Computed values

HfCo4As2 in P4_2/mnm, #136 by HISS -> calculated E_gap 0.00 eV
TiTaNiAu in P4mm, #99, (110) surface plane, 6.7 Å slab by r2SCAN -> vacuum work function 4.47 eV
CoPdSb2 in P-3m1, #164 by r2SCAN+rVV10 -> formation enthalpy -0.24 eV atom⁻¹
Ca2Ag4ZnAl3 in P-4m2, #115 by r2SCAN -> cell parameter a 4.339 Å, c-axis length 10.95 Å
NiAgCu2 in P4/mmm, #123 by AM05 -> DOS within ~0.4 eV of EF 0.721 states/eV per atom
BaMg2PNO8 in P3, #143 by HSE06 -> formation enthalpy -2.12 eV atom⁻¹
Fe2Co in I4/mmm, Mn substituting for Co, 1 in 9 by PBEsol -> substitution energy 0.57 eV
Zn2SiF8 in C2/m, #12 by PBEsol -> wavenumber of the lowest-lying optical phonon at the Brillouin zone centre (negative if imaginary) 73.58 cm-1
IrCo14Ni in P4/mmm, #123, neutral iridium-on-cobalt antisite (Ir_Co) (site 2 of 5), 32-atom supercell, referenced to the pure elements by r2SCAN -> formation enthalpy 0.18 eV
ScSe2 in C2/m, #12, (001) surface plane, 20.9 Å slab by HISS -> ionization potential 5.84 eV
TaSi2 in P3_212, #153, lead-on-tantalum substitution (Pb_Ta), 1 out of 9 by PET-OMAD-S (machine-learned potential) -> substitution energy 6.03 eV
CaSiN2 in I-42d, #122 by HSEsol -> calculated E_gap 5.33 eV [experiment: CaSiN2 (Pbca): optical gap = 4.5 eV (at an unstated temperature, by diffuse reflectance)]